DFT results

GFN1-xTB (tight binding) predicts that AlGa₂PAs₂ [Imm2] has a lowest Γ-point phonon frequency excluding acoustic modes (imaginary reported as negative) of 63.98 cm⁻¹.
MACE-MPA-0 (machine-learned potential) predicts that YSc6GaN8 [Pmm2] has a ΔHf of -1.64 eV atom⁻¹.
PBEsol predicts that ordered Si₀.₈₇₅Ge₀.₁₂₅ [P4̄3m] (remark: doubtful: the gap is so narrow that the bands may be inverted) has a harmonic average of the effective mass of holes over crystal directions of 0.209 m_e.
PBE predicts that SnZrPb₂O₆ [Pmm2] has a ΔHf of -1.87 eV atom⁻¹.
PET-OMat-S+D3(BJ) (machine-learned potential) predicts that chalcopyrite CdSiAs₂ [I4̄2d] (+1.5% biaxial strain in the (001) plane) has a volume of 24.0 Å^3/atom.
r²SCAN+rVV10 gives ordered In₀.₂₅Ga₀.₇₅S [P3m1] (-1% biaxial strain in the (0001) plane) a volume of 22.4 Å^3/atom.
PBE predicts that ordered Ta₀.₅Nb₀.₅Co₃ [P4/mmm] (+4.5% uniaxial strain along [001]) has an electronic density of states near the Fermi level (within about 0.2 eV) of 1.036 states/eV per atom.
r2SCAN gives Nb₂MgBa₃O₉ [P3̄m1] (-2.4% uniaxial strain along [0001]) a volume of 13.5 Å^3/atom. As measured, unstrained Nb2MgBa3O9 (P-3m1) has a volume of 13.64 Å³/atom (diffraction).
PBEsol predicts that ordered MgSe₀.₂₅Te₀.₇₅ [P4̄m2] has a ΔHf of -0.91 eV atom⁻¹.
rigid-ion Morse (force field) gives ZrGe₂SiO₈ [C2] (-1.5% biaxial strain in the (001) plane) a volume of 18.5 Å^3/atom.
LDA predicts that MoNbS₄ [Cm] (on the lattice of NbMoSe4) has an electronic density of states near the Fermi level (within about 0.2 eV) of 0.440 states/eV per atom.
PBE+D3 gives GaInO₃ [Cm] (+3% uniaxial strain along [010]) a me* of 0.16 m_e.
PBEsol gives VCa₃O₄ [Pm3̄m] a Hill shear modulus of 88.51 GPa, a modulus of elasticity (Hill average) of 216.6 GPa, a maximum atom-resolved spin moment of 2.174 Bohr magnetons, a Poisson's ratio from the Hill-averaged bulk and shear moduli of 0.224, a vL (polycrystal) of 7.942 km s⁻¹ and a transverse sound velocity vt of the polycrystalline aggregate of 4.739 km s⁻¹.
PET-OMat-S (machine-learned potential) gives Mo a bulk modulus B0 of 246 GPa. In the lab, Mo (Im-3m) shows a bulk modulus of 272.5 GPa (bcc).
PBEsol gives a sheet of VSe2 (-0.5% uniaxial strain along a shortest lattice vector) (remark: not the ground state; doubtful) an electronic density of states near the Fermi level (within about 0.2 eV) of 0.739 states/eV per atom, a spin polarization P close to the Fermi level of -10.98 % and a maximum atom-resolved spin moment of 0.238 Bohr magnetons.
PBE+D3(BJ) gives KI [P63/mmc] (at 2 GPa) a lowest Γ-point phonon frequency excluding acoustic modes (imaginary reported as negative) of 64.20 cm⁻¹.
LDA predicts that ordered Cd₀.₅Zn₀.₅Se [R3m] (+2% biaxial strain in the (0001) plane) has a strain perpendicular to the (0001) plane of -1.564 %.
PW91 predicts that GeSi3O8 [P321] (P321 order with 12% unlike pairs) (remark: doubtful: it includes the strain energy of another functional's geometry) has an energy difference ΔE with respect to the P3 ordered configuration of -5.225 meV/atom.
r2SCAN gives SnGe2Si3N8 [Pm] (at 5 GPa) a distance from Si to its farthest first-shell neighbor of 1.793 Å and a ΔV/V of -2.939 %.
PBE predicts that W₂TeO₉ [Cm] has an energy difference ΔE with respect to the Cmmm ordered configuration of -12.88 meV/atom.
PBE gives alpha-Sn [Fd-3m] a volume of 36.8 Å^3/atom. Experimentally, Sn (Fd-3m) has a volume of 34.19 Å³/atom (diffraction).
optB88-vdW gives BaGeCl₄ [P4/nmm] a volume of 27.3 Å^3/atom.
PBEsol gives Hg₄Ni [Im3̄m] (at 1.5 GPa) a volume of 21.4 Å^3/atom.
r2SCAN predicts that VO₂ [I4₁/amd] has a crystallographic density Dx of 4.245 g/cm³, a mean nearest-neighbour distance of 1.898 Å, a cell length a of 3.776 Å, a c-axis lattice parameter of 9.102 Å and a mean distance d_avg of the 6 nearest atoms from the V site of 1.916 Å. In experiments on VO2 (P21/c), the density is 4.65 g/cm³.
HSE06@PBE predicts that γ-Si₃N₄ (+1.6% biaxial strain in the (001) plane, other dimensions held) has a computed minimum direct band gap of 4.481 eV. In experiments on unstrained Si3N4 (Fd-3m), the band gap is 4.85 eV (powder, soft X-ray emission and absorption).
r2SCAN predicts that HfTa2Nb2C5 [R-3m] has an electronic density of states near the Fermi level (within about 0.2 eV) of 0.258 states/eV per atom.
PW91+U predicts that WHfEuKO₆ [F4̄3m] (at 6 GPa) (remark: doubtful) has an electronic density of states near the Fermi level (within about 0.2 eV) of 0.196 states/eV per atom and a spin polarization P close to the Fermi level of 0.86 %.
MACE-MPA-0 (machine-learned potential) gives Pb2SSe [R-3m] (at 1 GPa) a lowest Γ-point phonon frequency excluding acoustic modes (imaginary reported as negative) of 48.56 cm⁻¹.
LDA gives TlAg [P4/mmm] (on the lattice of AgCd) a stiffness matrix element C33 of 193.5 GPa, a stiffness matrix element C44 of 25.88 GPa, a Poisson's ratio from the Hill-averaged bulk and shear moduli of 0.463, a vL (polycrystal) of 3.471 km s⁻¹, a transverse sound velocity vt of the polycrystalline aggregate of 0.915 km s⁻¹ and a Debye temperature from elastic constants of 120.0 K.
PBEsol gives C14 ScFe2 [P63/mmc] (-1% biaxial strain in the (10-10) plane) a c-axis lattice parameter of 7.842 Å, a crystallographic density Dx of 6.605 g/cm³, a mean nearest-neighbour distance of 2.522 Å, a min. Fe–1NN distance of 2.362 Å, a distance from Fe to its farthest first-shell neighbor of 2.443 Å and a strain perpendicular to the (101̄0) plane of 0.713 %. Experimentally, ScFe2 (P63/mmc) has a = 4.954, c = 8.104 Å (powder, energy-dispersive XRD at zero pressure).
PBE predicts that PbSn₄S₃Te₂ [R3m] (remark: doubtful: the gap is so narrow that the bands may be crossed or inverted) has a computed minimum direct band gap of 0.173 eV.
PBEsol predicts that TiSe [P6₃/mmc] has a crystallographic density Dx of 6.374 g/cm³, a mean nearest-neighbour distance of 2.573 Å, a cell length a of 3.360 Å, a c-axis lattice parameter of 6.759 Å and a mean distance d_avg of the 6 nearest atoms from the Se site of 2.573 Å. In the lab, it shows a = 3.572, c = 6.205 Å (NiAs type).